Relaxed structures from a DFT study of Se on O's site in WO3 (P21/c)

They can include metastable forms and reference structures, such as a clean host or a free molecule. Learned potentials proposed many of the starting structures, and made any amorphous part.

A periodic cell (O119SeW40, charge +5, atomic moments summing to 0.8 μB), relaxed in r2SCAN:
160
Lattice="5.0934 -10.3897 7.7434 -10.3788 -5.1948 -7.7494 5.4774 -10.3897 -7.7316" pbc="T T T"
Se -4.297 -16.867 -11.767
O -0.967 -16.597 -11.576
O -6.272 -11.421 -11.564
W 1.554 -14.201 -9.969
O 0.04 -18.403 -9.878
O -2.541 -18.07 -9.913
O -5.218 -13.29 -9.926
O 0.027 -13.195 -9.939
O -2.588 -12.861 -9.941
O -4.756 -15.855 -9.677
O -2.279 -15.442 -9.568
O -4.798 -10.631 -9.454
O -2.21 -10.241 -9.46
W -1.022 -22.025 -9.39
O -2.2 -20.648 -9.373
W -1.026 -16.848 -9.418
O 0.439 -15.786 -9.425
W -3.707 -14.144 -9.387
W -6.316 -11.626 -9.396
W -1.017 -11.613 -9.392
O 0.482 -10.607 -9.386
O -7.476 -10.241 -9.399
O 1.528 -19.201 -7.786
O 1.519 -13.979 -7.801
O 4.142 -12.072 -7.773
O -3.731 -8.829 -7.79
O -1.025 -22.477 -7.69
O -1.152 -17.177 -7.7
O -3.746 -13.858 -7.652
O -6.329 -12.066 -7.695
O -1.126 -12.043 -7.691
O -6.432 -6.804 -7.696
W 1.463 -24.692 -6.213
O 5.256 -10.144 -6.178
W 1.461 -19.574 -6.078
O 2.609 -15.796 -6.051
O -0.094 -15.393 -6.079
W 1.428 -14.43 -6.107
O -5.346 -10.208 -6.062
O -0.057 -10.167 -6.076
W -3.81 -9.233 -6.085
O 2.632 -20.99 -6.048
O -0.03 -20.63 -6.042
O -2.679 -15.801 -6.047
O 5.221 -15.339 -6.004
W 3.896 -11.741 -6.019
O -2.648 -10.611 -6.021
O 2.57 -10.59 -6.014
W 1.308 -8.975 -6.046
O -7.982 -5.319 -5.947
W -3.806 -14.445 -5.75
O 2.996 -18.394 -5.567
O 0.394 -17.992 -5.585
O 3.02 -13.218 -5.587
O 0.422 -12.785 -5.577
O 3.009 -8.029 -5.553
O -4.898 -7.585 -5.615
O 0.361 -7.503 -5.599
W -6.404 -6.607 -5.554
O 2.968 -23.581 -5.506
O 0.434 -23.251 -5.467
W -1.133 -22.203 -5.52
O -2.295 -18.401 -5.542
W -1.137 -17.022 -5.535
W 4.14 -16.987 -5.523
O -2.27 -13.203 -5.485
O -4.868 -12.792 -5.457
O 5.758 -12.617 -5.508
W -6.403 -11.815 -5.52
W -1.102 -11.794 -5.528
O -7.6 -7.978 -5.529
O -2.304 -7.989 -5.539
W -1.321 -6.484 -5.537
O 4.356 -11.392 -3.966
O 1.423 -19.8 -3.922
O -3.85 -14.771 -3.902
O 1.421 -14.618 -3.936
O 6.721 -14.628 -3.895
O -3.887 -9.399 -3.929
O 1.383 -9.387 -3.931
O -3.893 -4.219 -3.947
O 4.085 -21.75 -3.822
O -1.187 -16.588 -3.834
O 4.079 -16.588 -3.817
O -6.51 -11.374 -3.827
O -1.113 -11.358 -3.828
O -1.244 -6.148 -3.822
O -2.72 -12.811 -2.308
W 1.386 -19.424 -2.209
W 6.63 -19.378 -2.202
O 5.111 -18.401 -2.156
O -2.736 -18.023 -2.176
O 2.527 -18.007 -2.174
O 7.832 -18.027 -2.172
W 1.349 -14.258 -2.229
W 6.673 -14.292 -2.159
W -3.845 -14.169 -2.167
O -5.391 -13.229 -2.237
O -0.119 -13.185 -2.195
O 2.573 -12.798 -2.219
W -3.896 -9.023 -2.218
W 1.356 -8.968 -2.221
O -0.158 -7.991 -2.176
O -2.751 -7.627 -2.178
O 2.545 -7.615 -2.197
W 1.378 -3.841 -2.193
O -0.134 -2.816 -2.187
O -2.749 -2.433 -2.235
O -0.144 -18.404 -2.145
O 5.155 -13.236 -2.119
O 2.927 -10.207 -1.767
O 8.179 -20.621 -1.724
W -1.241 -16.847 -1.67
O -4.999 -15.798 -1.668
O 0.291 -15.793 -1.704
O 5.572 -15.838 -1.674
O -2.388 -15.413 -1.711
O 2.891 -15.38 -1.697
W 3.969 -11.65 -1.683
W -1.176 -11.578 -1.672
O -4.991 -10.627 -1.71
O -2.385 -10.226 -1.727
W -1.254 -6.393 -1.651
O 0.283 -5.408 -1.687
O -2.427 -5.02 -1.696
W 4.014 -16.811 -1.649
O 0.331 -10.592 -1.635
O -3.865 -13.853 -0.162
O 1.333 -13.928 -0.054
O 1.37 -8.786 -0.051
O 6.619 -19.14 -0.028
O 6.644 -14.02 -0.02
O -1.324 -12.043 0.017
O 4.003 -11.94 0.05
O 1.323 -3.575 -0.024
O 3.938 -17.185 0.062
O -1.295 -6.793 0.054
O -0.285 -15.364 1.622
W 1.158 -14.294 1.648
O 2.437 -5.423 1.641
O 2.382 -15.75 1.713
O 7.748 -15.825 1.716
O 5.035 -15.378 1.706
W 6.571 -14.43 1.683
O 2.438 -10.587 1.718
O -0.25 -10.199 1.663
O 5.045 -10.15 1.7
W 1.268 -9.183 1.655
W 1.314 -4.049 1.667
O 5.477 -12.774 2.137
W 3.943 -11.815 2.124
O 2.816 -13.187 2.166
O 0.194 -12.755 2.164
W -1.388 -11.74 2.208
O 2.808 -7.999 2.185
O 0.2 -7.583 2.16
O 6.53 -14.621 3.84
O 1.199 -9.41 3.827
O 3.943 -11.35 3.897
W 3.885 -11.558 5.811

A periodic cell (O47SeW16, charge +2), relaxed in r2SCAN with forces of up to 0.40 eV/Å left:
64
Lattice="0 -10.3897 0 10.5708 0 0.0118 5.0934 -5.1948 7.7434" pbc="T T T"
O 3.728 -6.879 0.096
O 6.755 -3.507 0.062
O 9.197 -1.538 0.094
O 2.582 -10.533 1.404
O 5.127 -10.237 1.594
W 1.395 -9.19 1.552
W 6.482 -9.044 1.65
O 10.345 -5.028 1.641
W 1.164 -3.857 1.648
O 7.759 -5.394 1.709
O 5.068 -5.024 1.665
O 7.783 -10.496 1.797
O 10.484 -10.191 1.846
O 2.433 -5.335 1.791
W 6.57 -4.091 1.867
O 5.419 -7.562 2.069
O 2.787 -2.761 2.122
O 10.723 -2.366 2.119
W 4.015 -1.435 2.1
O 8.099 -7.96 2.175
O 10.817 -7.627 2.213
W 9.321 -6.632 2.206
W 3.787 -6.529 2.225
O 5.522 -2.431 2.159
W 9.1 -11.703 2.279
O 2.763 -8.035 2.338
O 8.083 -2.785 2.333
O 3.948 -11.385 3.8
O 6.426 -9.332 3.804
O 6.492 -4.326 3.837
O 11.691 -4.153 3.818
O 3.934 -6.154 3.93
O 9.199 -6.154 3.9
O 9.223 -11.319 4
Se 11.932 -10.431 4.109
O 4.91 -13.202 5.504
O 7.577 -12.81 5.473
O 12.9 -12.809 5.507
W 6.417 -8.958 5.516
O 10.138 -8.032 5.469
O 7.565 -7.55 5.518
W 11.699 -3.788 5.532
O 13.116 -10.242 5.596
O 4.867 -7.965 5.608
O 12.821 -7.549 5.581
W 6.498 -3.813 5.562
O 10.2 -13.125 5.663
W 14.459 -11.706 5.997
O 5.245 -10.532 6.007
O 7.843 -10.226 6.015
W 11.651 -8.826 5.965
W 9.102 -6.39 6.026
O 10.618 -5.386 6.03
O 13.222 -4.999 5.997
W 14.43 -6.351 6.127
O 5.362 -5.356 6.141
O 7.956 -4.98 6.102
W 9.096 -11.555 6.177
O 10.494 -10.495 6.491
O 6.388 -13.839 7.617
O 11.755 -13.951 7.676
O 14.309 -11.956 7.719
O 6.404 -8.757 7.672
O 9.139 -6.909 7.704

A periodic cell (O119SeW40, charge +2), relaxed in r2SCAN with forces of up to 0.12 eV/Å left:
160
Lattice="5.0934 -10.3897 7.7434 -10.3788 -5.1948 -7.7494 5.4774 -10.3897 -7.7316" pbc="T T T"
W -3.525 -14.337 -13.886
O -5.025 -15.353 -13.578
O -6.306 -11.35 -11.558
Se -3.526 -15.586 -11.373
O -2.581 -18.026 -9.958
O -2.354 -15.435 -9.889
W 1.524 -14.167 -9.944
O -5.366 -13.213 -9.928
O -0.022 -13.172 -9.916
O -2.67 -12.753 -9.923
O 0.027 -18.405 -9.849
W -0.991 -16.93 -9.484
W -3.847 -14.016 -9.494
O -2.237 -10.204 -9.45
W -1.09 -21.962 -9.392
O -2.263 -20.596 -9.418
O 0.362 -15.735 -9.423
W -1.043 -11.571 -9.384
W -6.424 -11.526 -9.416
O -4.858 -10.599 -9.443
O 0.458 -10.575 -9.367
O -7.547 -10.138 -9.418
O -4.971 -15.724 -9.025
O 1.548 -19.189 -7.8
O -1.249 -17.096 -7.755
O 1.51 -13.947 -7.784
O -3.758 -8.794 -7.821
O -6.393 -6.883 -7.753
O -1.115 -22.409 -7.69
O -3.664 -13.907 -7.673
O -6.453 -11.991 -7.718
O -1.154 -12.023 -7.687
O 4.16 -11.942 -7.644
O -7.865 -5.345 -6.288
O -0.063 -20.587 -6.076
W 1.458 -19.586 -6.091
O -0.088 -15.372 -6.089
O 5.194 -15.382 -6.067
W 1.43 -14.376 -6.082
O -2.643 -10.582 -6.057
O -5.336 -10.197 -6.084
O -0.034 -10.199 -6.068
W -3.811 -9.201 -6.116
W 1.441 -9.151 -6.071
O 2.612 -20.985 -6.043
O -2.705 -15.757 -5.986
O 2.603 -15.755 -6.041
O 2.676 -10.521 -6.004
W -3.89 -14.413 -5.839
O -2.328 -18.355 -5.565
O 0.352 -17.974 -5.639
W -1.159 -16.978 -5.555
O -4.95 -12.779 -5.569
O 0.373 -12.783 -5.554
O -7.62 -7.955 -5.599
O -2.313 -7.988 -5.555
O -4.887 -7.603 -5.634
O 0.37 -7.583 -5.563
W -6.404 -6.624 -5.637
O 2.97 -23.57 -5.503
O 0.398 -23.19 -5.503
W -1.123 -22.184 -5.517
O 2.947 -18.369 -5.544
W 4.109 -16.974 -5.522
O -2.318 -13.17 -5.471
O 2.957 -13.147 -5.503
O 5.632 -12.769 -5.543
W -1.157 -11.792 -5.512
W 4.088 -11.754 -5.456
W -6.485 -11.735 -5.541
O 2.975 -7.959 -5.53
W -1.168 -6.58 -5.528
O 1.386 -19.806 -3.94
O -3.924 -14.652 -3.906
O 1.381 -14.632 -3.92
O 6.626 -14.59 -3.899
O -3.893 -9.425 -3.93
O 1.375 -9.398 -3.899
O -6.426 -6.233 -3.912
O -3.938 -4.217 -3.911
O 4.086 -21.739 -3.802
O -1.19 -16.568 -3.845
O 4.063 -16.558 -3.816
O -1.176 -11.351 -3.811
O -6.505 -11.341 -3.834
O -1.21 -6.173 -3.823
O 4.074 -11.351 -3.735
W 1.335 -19.396 -2.232
W 6.639 -19.37 -2.197
O -0.193 -18.402 -2.216
O 5.095 -18.391 -2.161
O -2.824 -17.966 -2.225
O 2.49 -17.995 -2.205
O 7.784 -17.976 -2.201
W -3.964 -14.17 -2.157
W 1.385 -14.227 -2.213
W 6.586 -14.19 -2.19
O -5.481 -13.192 -2.207
O -0.202 -13.229 -2.165
O -2.802 -12.801 -2.221
O 2.471 -12.806 -2.2
W -3.819 -9.088 -2.213
W 1.336 -8.974 -2.197
O -0.214 -8.004 -2.151
O -2.791 -7.61 -2.223
O 2.458 -7.555 -2.197
W 1.296 -3.76 -2.217
O -0.236 -2.789 -2.17
O -2.803 -2.381 -2.185
O 5.101 -13.133 -2.102
O 8.139 -20.569 -1.67
W -1.263 -16.792 -1.701
W 4.016 -16.82 -1.658
O -5.028 -15.779 -1.662
O 0.25 -15.797 -1.68
O 5.518 -15.782 -1.669
O -2.433 -15.395 -1.686
O 2.846 -15.409 -1.691
W -1.19 -11.676 -1.665
O -5.044 -10.587 -1.696
O -2.419 -10.234 -1.735
O 2.792 -10.201 -1.663
W -1.274 -6.39 -1.66
O 0.234 -5.382 -1.677
O -2.475 -5.019 -1.711
O 0.237 -10.591 -1.639
W 3.982 -11.579 -1.546
O -4.015 -13.868 -0.109
O 1.273 -3.547 -0.053
O 6.62 -19.13 -0.032
O 3.944 -17.219 0.047
O 6.605 -13.966 -0.037
O 1.34 -13.95 -0.04
O -1.346 -12.04 0.044
O 1.31 -8.749 -0.031
O -1.358 -6.806 0.044
O 3.781 -12.099 0.124
O -0.25 -15.389 1.63
O 2.425 -15.767 1.7
O 7.718 -15.76 1.711
O 5.019 -15.394 1.674
W 1.254 -14.382 1.659
W 6.543 -14.394 1.668
O 2.405 -10.562 1.726
O -0.279 -10.182 1.684
O 5.006 -10.189 1.674
W 1.26 -9.162 1.673
O 2.41 -5.339 1.706
W 1.2 -3.952 1.654
O 0.161 -12.779 2.174
O 5.429 -12.784 2.173
W 3.893 -11.822 2.244
W -1.325 -11.74 2.224
O 2.75 -7.955 2.202
O 0.153 -7.582 2.182
O 2.738 -13.197 2.305
O 6.454 -14.593 3.827
O 1.182 -9.413 3.834
O 3.892 -11.333 3.936
W 3.819 -11.573 6.115

A periodic cell (O47SeW16, charge +2), relaxed in r2SCAN with forces of up to 0.43 eV/Å left:
64
Lattice="0 -10.3897 0 10.5708 0 0.0118 5.0934 -5.1948 7.7434" pbc="T T T"
O 6.695 -3.489 0.039
O 3.745 -6.89 0.111
O 9.256 -1.49 0.119
O 2.602 -10.503 1.353
O 5.161 -10.242 1.574
W 1.464 -9.133 1.567
W 6.503 -9.039 1.646
O 5.051 -5.016 1.643
O 10.337 -4.999 1.614
W 1.168 -3.851 1.645
O 7.749 -5.388 1.665
O 7.848 -10.467 1.79
O 2.433 -5.334 1.796
W 6.567 -4.081 1.834
O 5.433 -7.559 2.071
O 2.78 -2.741 2.132
O 10.727 -2.35 2.119
W 4.018 -1.423 2.096
O 8.107 -7.947 2.192
O 10.835 -7.575 2.179
W 9.323 -6.613 2.196
W 3.823 -6.49 2.215
O 5.515 -2.429 2.177
W 9.097 -11.729 2.297
O 10.596 -10.145 2.256
O 2.788 -8.024 2.333
O 8.078 -2.798 2.274
O 3.933 -11.331 3.782
O 6.431 -9.357 3.797
O 6.499 -4.315 3.804
O 11.676 -4.173 3.807
O 3.945 -6.155 3.924
O 9.204 -6.126 3.885
O 9.13 -11.423 4.029
Se 11.839 -10.406 3.954
O 10.161 -8.024 5.446
O 4.89 -13.186 5.451
O 7.552 -12.833 5.537
O 12.909 -12.838 5.469
W 6.449 -8.985 5.509
O 7.58 -7.572 5.488
W 6.425 -3.8 5.533
W 11.723 -3.812 5.522
O 4.881 -7.981 5.63
O 12.848 -7.583 5.577
O 10.208 -13.141 5.681
O 13.084 -10.281 5.763
W 11.656 -8.859 5.926
W 14.407 -11.644 6.006
O 5.246 -10.538 6.013
O 7.838 -10.248 6.019
W 9.088 -6.371 6.022
O 10.611 -5.383 6.04
O 13.215 -5.037 5.988
W 14.44 -6.389 6.129
O 5.355 -5.372 6.088
O 7.925 -4.996 6.098
W 9.1 -11.6 6.178
O 10.475 -10.502 6.446
O 6.266 -13.905 7.626
O 11.793 -13.942 7.677
O 14.312 -11.981 7.717
O 6.431 -8.75 7.674
O 9.134 -6.916 7.696

A periodic cell (O119SeW40, charge +2), relaxed in r2SCAN with forces of up to 0.12 eV/Å left:
160
Lattice="5.0934 -10.3897 7.7434 -10.3788 -5.1948 -7.7494 5.4774 -10.3897 -7.7316" pbc="T T T"
O -4.909 -15.307 -13.093
O -0.989 -16.603 -11.62
Se -3.707 -15.574 -11.611
O -6.256 -11.376 -11.555
O 0.029 -18.395 -9.867
O -2.574 -18.051 -9.944
W 1.544 -14.203 -9.918
O -5.29 -13.242 -9.911
O 0.015 -13.195 -9.915
O -2.612 -12.803 -9.941
O -2.318 -15.461 -9.588
W -3.762 -14.097 -9.523
O -2.215 -10.227 -9.451
W -1.07 -21.981 -9.383
O -2.245 -20.616 -9.409
W -1.041 -16.872 -9.433
O 0.402 -15.773 -9.408
W -6.37 -11.572 -9.412
W -1.024 -11.589 -9.392
O -4.818 -10.617 -9.419
O 0.482 -10.596 -9.373
O -7.513 -10.19 -9.431
O -4.95 -15.779 -9.089
O 1.555 -19.182 -7.785
O 1.505 -13.998 -7.762
O -3.736 -8.784 -7.806
O -1.108 -22.432 -7.685
O -1.193 -17.177 -7.71
O -3.718 -13.918 -7.683
O -6.421 -12.008 -7.706
O -1.13 -12.037 -7.694
O -6.373 -6.908 -7.731
O 4.245 -11.874 -7.602
O -7.865 -5.375 -6.341
W 1.705 -24.664 -6.128
O -0.07 -20.582 -6.082
W 1.467 -19.605 -6.083
O -0.125 -15.398 -6.079
O 5.183 -15.397 -6.057
W 1.407 -14.434 -6.062
O -2.632 -10.581 -6.061
O -5.33 -10.181 -6.078
O 0.012 -10.229 -6.064
W -3.762 -9.171 -6.1
W 1.472 -9.16 -6.061
O -5.364 -5 -6.067
O 2.61 -21.014 -6.039
O -2.719 -15.803 -6.012
O 2.577 -15.809 -6.018
O 2.747 -10.517 -6.006
W -3.876 -14.447 -5.865
O 3.036 -23.573 -5.575
O 0.37 -17.991 -5.584
O 0.378 -12.809 -5.554
O -7.633 -7.973 -5.573
O -4.897 -7.607 -5.606
O 0.38 -7.607 -5.561
W -6.422 -6.635 -5.601
O 0.431 -23.175 -5.538
W -1.094 -22.198 -5.517
O -2.321 -18.395 -5.54
O 2.968 -18.404 -5.528
W -1.15 -17.019 -5.533
W 4.122 -17.002 -5.509
O -2.311 -13.188 -5.512
O 2.952 -13.206 -5.526
O -4.937 -12.784 -5.543
O 5.622 -12.792 -5.535
W -1.144 -11.815 -5.524
W -6.399 -11.681 -5.541
O -2.303 -7.996 -5.54
O 2.995 -7.972 -5.52
W -1.137 -6.576 -5.522
W 4.057 -11.823 -5.438
O 1.397 -19.84 -3.935
O -3.874 -14.643 -3.921
O 1.368 -14.636 -3.912
O 6.624 -14.619 -3.893
O -3.897 -9.427 -3.93
O 1.422 -9.423 -3.904
O -3.898 -4.232 -3.889
O 4.123 -21.739 -3.811
O -1.21 -16.58 -3.832
O 4.074 -16.575 -3.807
O -1.178 -11.375 -3.821
O -6.485 -11.324 -3.832
O -1.181 -6.185 -3.817
O 3.989 -11.48 -3.71
W 1.347 -19.413 -2.232
W 6.655 -19.382 -2.192
O -0.175 -18.419 -2.213
O 5.116 -18.406 -2.152
O -2.802 -18.008 -2.207
O 2.514 -18.026 -2.205
O 7.804 -17.991 -2.195
W -3.953 -14.185 -2.169
W 1.345 -14.238 -2.196
W 6.605 -14.216 -2.182
O -5.471 -13.205 -2.232
O -0.206 -13.225 -2.152
O -2.794 -12.819 -2.182
W -3.878 -9.047 -2.218
W 1.375 -9.001 -2.202
O -0.169 -8.017 -2.152
O -2.764 -7.627 -2.22
O 2.513 -7.596 -2.199
W 1.316 -3.806 -2.198
O 5.104 -13.183 -2.091
O 2.464 -12.844 -2.142
O -0.211 -2.821 -2.132
O -2.771 -2.416 -2.115
O 8.16 -20.587 -1.66
W -1.268 -16.819 -1.678
O -5.011 -15.81 -1.732
O 0.249 -15.822 -1.675
O 5.532 -15.808 -1.655
O -2.433 -15.42 -1.664
O 2.841 -15.436 -1.687
W -1.21 -11.63 -1.665
O -5.027 -10.601 -1.679
O 0.253 -10.588 -1.662
O -2.428 -10.233 -1.734
O 0.262 -5.419 -1.657
O -2.438 -5.046 -1.692
W 4.017 -16.824 -1.647
O 2.808 -10.235 -1.64
W -1.252 -6.426 -1.643
W 3.991 -11.625 -1.538
O -4.094 -13.946 -0.106
O 6.647 -19.145 -0.023
O 1.331 -13.999 -0.021
O 6.618 -13.991 -0.018
O 1.358 -8.74 -0.022
O 1.297 -3.588 -0.037
O 3.948 -17.234 0.059
O 3.819 -12.119 0.145
O -1.305 -11.996 0.05
O -1.339 -6.839 0.061
O 2.414 -15.804 1.726
O 7.715 -15.789 1.723
O 5.014 -15.405 1.686
W 1.251 -14.414 1.681
W 6.561 -14.414 1.684
O 2.405 -10.588 1.723
O 4.993 -10.195 1.71
O -0.254 -10.135 1.714
W 1.387 -9.098 1.69
O 2.408 -5.371 1.725
W 1.208 -3.986 1.671
O 0.184 -12.777 2.18
O 5.44 -12.803 2.194
W -1.214 -11.628 2.195
O 2.795 -7.959 2.192
O 0.176 -7.589 2.195
O 2.744 -13.227 2.302
W 3.899 -11.854 2.253
O 6.452 -14.624 3.84
O 1.215 -9.417 3.836
O 3.875 -11.384 3.949
W 3.839 -11.59 6.128

A periodic cell (O47SeW16, charge +2), relaxed in r2SCAN with forces of up to 0.38 eV/Å left:
64
Lattice="0 -10.3897 0 10.5708 0 0.0118 5.0934 -5.1948 7.7434" pbc="T T T"
O 6.642 -3.454 0.016
O 3.804 -6.888 0.096
O 9.295 -1.5 0.095
O 2.541 -10.48 1.427
O 5.188 -10.235 1.563
W 6.639 -9.178 1.622
W 1.294 -8.868 1.628
O 7.673 -5.336 1.64
O 4.993 -4.969 1.633
O 10.317 -4.955 1.608
W 1.295 -3.984 1.615
O 7.91 -10.502 1.745
O 2.43 -5.399 1.748
W 6.412 -3.891 1.851
W 3.811 -11.646 2.025
O 5.497 -7.575 2.067
O 10.791 -7.476 2.098
W 9.099 -6.411 2.143
O 2.795 -2.756 2.101
O 10.783 -2.362 2.102
O 8.121 -7.926 2.176
W 3.992 -6.577 2.193
O 8.1 -2.831 2.228
O 5.49 -2.375 2.153
W 9.214 -11.848 2.274
O 10.574 -10.103 2.335
O 2.817 -8.017 2.304
O 3.86 -11.279 3.747
O 6.481 -9.363 3.769
O 6.491 -4.289 3.788
O 11.715 -4.181 3.783
Se 11.803 -10.358 3.852
O 4 -6.182 3.899
O 9.143 -6.052 3.855
O 9.172 -11.509 4.005
O 4.899 -13.182 5.447
O 12.913 -12.819 5.445
O 10.178 -8.01 5.41
O 7.567 -12.84 5.549
W 6.486 -9.001 5.487
O 7.602 -7.578 5.478
W 6.421 -3.792 5.528
W 11.761 -3.822 5.498
O 4.911 -7.999 5.612
O 12.868 -7.578 5.556
O 10.236 -13.171 5.68
O 13.119 -10.233 5.839
W 11.675 -8.852 5.917
O 13.258 -5.04 5.95
W 14.396 -11.605 5.981
O 5.28 -10.557 5.959
O 7.883 -10.264 5.972
W 9.105 -6.363 6.003
O 10.641 -5.399 6.001
W 14.474 -6.406 6.102
O 5.386 -5.384 6.068
O 7.946 -4.994 6.076
W 9.135 -11.621 6.151
O 10.511 -10.517 6.388
O 6.285 -13.932 7.63
O 6.48 -8.813 7.644
O 11.858 -13.994 7.659
O 14.305 -11.948 7.692
O 9.139 -6.883 7.687

A periodic cell (O47SeW16, charge +4), relaxed in r2SCAN with forces of up to 0.33 eV/Å left:
64
Lattice="0 -10.3897 0 10.5708 0 0.0118 5.0934 -5.1948 7.7434" pbc="T T T"
O 9.243 -6.676 0.048
O 6.792 -3.506 0.029
O 9.196 -1.645 0.038
O 3.956 -1.527 0.036
O 3.844 -6.838 0.056
O 10.394 -10.125 1.503
W 1.29 -9.106 1.518
O 5.042 -4.991 1.612
O 5.037 -10.17 1.727
W 6.426 -9.02 1.69
O 10.326 -4.983 1.738
W 1.177 -3.864 1.656
O 7.743 -10.523 1.791
O 2.428 -5.337 1.761
O 7.726 -5.344 1.792
O 2.422 -10.486 1.882
W 6.5 -4.047 1.89
W 9.097 -1.338 1.96
O 8.084 -7.959 2.134
O 5.416 -7.509 2.116
O 2.799 -2.771 2.109
O 5.515 -2.38 2.098
O 10.77 -2.294 2.099
W 3.955 -11.785 2.188
O 10.811 -7.621 2.195
W 9.265 -6.603 2.214
W 3.773 -6.513 2.26
O 8.092 -2.747 2.306
O 2.746 -7.969 2.381
O 9.508 -11.138 3.822
O 6.499 -9.336 3.818
O 6.392 -4.264 3.821
O 11.789 -4.129 3.833
O 3.95 -11.507 3.918
O 9.208 -6.251 3.926
O 3.947 -6.061 3.956
Se 11.26 -10.889 4.225
O 7.597 -12.768 5.364
W 6.428 -8.953 5.524
O 4.892 -7.964 5.542
O 12.875 -7.526 5.49
W 11.701 -3.807 5.548
O 10.163 -13.205 5.582
O 10.214 -8.085 5.619
O 7.603 -7.583 5.584
W 6.466 -3.838 5.559
O 4.96 -13.207 5.66
O 12.905 -12.837 5.656
O 13.157 -10.222 5.768
O 8.003 -4.968 5.942
O 10.707 -10.721 5.967
O 5.308 -10.552 6.008
O 7.951 -10.226 6.029
W 11.811 -8.831 5.993
W 14.462 -6.337 6.04
O 10.676 -5.437 6.016
W 8.961 -11.7 6.106
W 14.431 -11.625 6.06
W 9.138 -6.406 6.059
O 13.276 -5.009 6.064
O 5.417 -5.376 6.161
O 6.644 -13.863 7.594
O 11.645 -14 7.704
O 6.36 -8.79 7.672
